Computed values

CdSiBi2 [P-4m2]
functional: DFT-LDA
remark: doubtful
average Fermi velocity: 5.913 10⁵ m/s

ZrMoN2 [P-3m1]
functional: DFT (PBEsol)
average Fermi velocity: 3.480 10⁵ m/s
polycrystalline shear modulus in the Voigt-Reuss-Hill approximation: 192.6 GPa
Young's modulus (Voigt–Reuss–Hill average): 477.1 GPa
elastic modulus C11: 478.2 GPa
elastic modulus C12: 180.7 GPa
elastic modulus C13: 186.3 GPa

Heusler Co₂FeGe [Fm-3m]
functional: DFT (PBE)
average Fermi velocity: 2.881 10⁵ m/s
max. atomic spin moment m_s: 2.859 μ_B

TiNaNBr [R3m]
functional: optB86b-vdW
average Fermi velocity: 1.582 10⁵ m/s
max. atomic spin moment m_s: 0.806 μ_B

In₂NAs [R3m]
functional: DFT (PBE)
remark: doubtful
average Fermi velocity: 3.627 10⁵ m/s

BaHfO2 [R3m]
functional: WC
average Fermi velocity: 1.977 10⁵ m/s

SnAuCuAg [F-43m]
functional: r2SCAN meta-GGA
average Fermi velocity: 11.36 10⁵ m/s

α-MnTe [P6₃/mmc]
functional: DFT (PBEsol)
average Fermi velocity: 2.890 10⁵ m/s
max. atomic spin moment m_s: 3.929 μ_B
expt.: ordered moment 4.8 μB (hexagonal NiAs type, for Mn, neutron diffraction)

ordered Ta₀.₅Nb₀.₅Ru [P4/mmm], -1.5% biaxial strain parallel to (100)
functional: DFT (PBE)
remark: doubtful
average Fermi velocity: 3.748 10⁵ m/s

Ti2MnCo [P4/mmm]
functional: DFT-LDA
average Fermi velocity: 2.767 10⁵ m/s
max. atomic spin moment m_s: 0.000 μ_B

3C-Ag
functional: DFT-LDA
average Fermi velocity: 14.17 10⁵ m/s
directionally averaged bare plasma frequency: 9.223 eV
directionally averaged resistivity–mean free path product: 8.318 10⁻¹⁶ Ω m²
expt.: plasma energy 8.9 eV (Drude fit to optical data)

AlInNSb [R3m]
functional: DFT (PBEsol)
remark: doubtful
average Fermi velocity: 4.152 10⁵ m/s